Computed values

CsRbCd2F6 [Fm-3m, cubic] by DFT (LDA) => theoretical Eg 2.9 eV
SrN2 [I4/mmm, tetragonal] by DFT (r2SCAN) => theoretical Eg 0.0 eV
LaIn2ScO6 [R3] by DFT-PBEsol => theoretical Eg 2.6 eV
9R-ZnS(11-20) surface, 5.7 Å thick film by DFT-PBEsol => theoretical Eg 2.7 eV [measured: bulk ZnS (β, F-43m): band gap 3.6 eV (0 K)]
Ta2O5(010) surface [Pmmn, orthorhombic], 6.6 Å thick film by DFT-PBE => theoretical Eg 1.9 eV [measured: bulk Ta2O5 (Amm2): band gap 4.0 eV (powder, diffuse reflectance)]
CoNiGeSi(010) surface [Pmn21, orthorhombic], 10.6 Å thick film by PW91 => theoretical Eg 0.0 eV
Ba2TiSnO6 [Fm-3m] by DFT-PBEsol => theoretical Eg 2.9 eV
tetragonal TlInSe2 [I4/mcm], (101) surface, 5.2 Å film by HSE06@PBE => theoretical Eg 2.1 eV [measured: bulk TlInSe2 (I4/mcm): band gap 1.22 eV (single crystal, 300 K, indirect)]
In6TeSe3S2, two-dimensional (2D) nanosheet by DFT-PBEsol => theoretical Eg 1.7 eV
WO3 [Pm-3m, cubic] by PBEsol0 => theoretical Eg 2.3 eV [measured: WO3 (P21/c): band gap 2.7 eV (indirect)]
wurtzite ZnTe(10-10) surface, 3.7 Å thick film by PBE0@PBE => theoretical Eg 3.8 eV [measured: ZnTe (P63mc): band gap 2.3 eV (nanostructure, micro-photoluminescence of single nanowires at room temperature)]
ZrMo2N3(10-10) surface [P6322, hexagonal], 13.0 Å thick film by DFT (LDA) => theoretical Eg 0.0 eV
Li2TaNbO6 [R-3], (11-20) surface, 5.2 Å film by DFT (r2SCAN) (remark: doubtful: the cells may differ in a second way, such as a distortion that only some of them made, so their differences needn't come from the stated change) => theoretical Eg 3.9 eV
Sb2SeTe2 [R3m, rhombohedral], two-dimensional (2D) nanosheet, 2-layer-thick film by PBE+D3(BJ) => theoretical Eg 0.4 eV [measured: bulk Sb2SeTe2 (R-3m): band gap 0.34 eV (296 K, optical transmission)]
WZ AlAs(10-10) surface, 10.4 Å thick film by GLLB-SC => theoretical Eg 2.8 eV [measured: bulk AlAs (F-43m): band gap 2.17 eV (298 K)]
Li2AgCd(110) surface [F-43m, cubic], 11.4 Å thick film by r2SCAN+D3(BJ) => theoretical Eg 0.0 eV
In2AlP2As [Cm], (010) surface, 8.2 Å film by DFT (r2SCAN) => theoretical Eg 1.7 eV
W2MoSiGe5 [C2, monoclinic] by revTPSS => theoretical Eg 0.0 eV
wurtzite HgTe(11-20) surface, 9.2 Å thick film by hybrid DFT (HSE06) => theoretical Eg 1.5 eV [measured: bulk HgTe (phase not stated): band gap 0.0 eV (zero-gap material)]
GaNbO4 [I-4m2, tetragonal] by DFT-PBEsol => theoretical Eg 1.8 eV
VSe(11-20) surface [P63/mmc, hexagonal], 7.3 Å thick film by HSE03 (remark: not the ground state) => theoretical Eg 0.0 eV
Cd2P3I(001) surface [C2/c, monoclinic], 14.7 Å thick film by DFT-PBEsol (remark: doubtful: a missing or small moment may come from starting with too little spin, or none) => theoretical Eg 0.0 eV [measured: bulk Cd2P3I (C2/c): band gap 1.74 eV (powder)]
Zn2SSe [P63mc, hexagonal] by HSE06@PBE => theoretical Eg 2.4 eV
Rh3Te4(110) surface [C2/m, monoclinic], 7.6 Å thick film by DFT-PBE => theoretical Eg 0.0 eV [measured: bulk Rh3Te4 (Cr3S4 type, C2/m): band gap 0 eV (metallic, no gap)]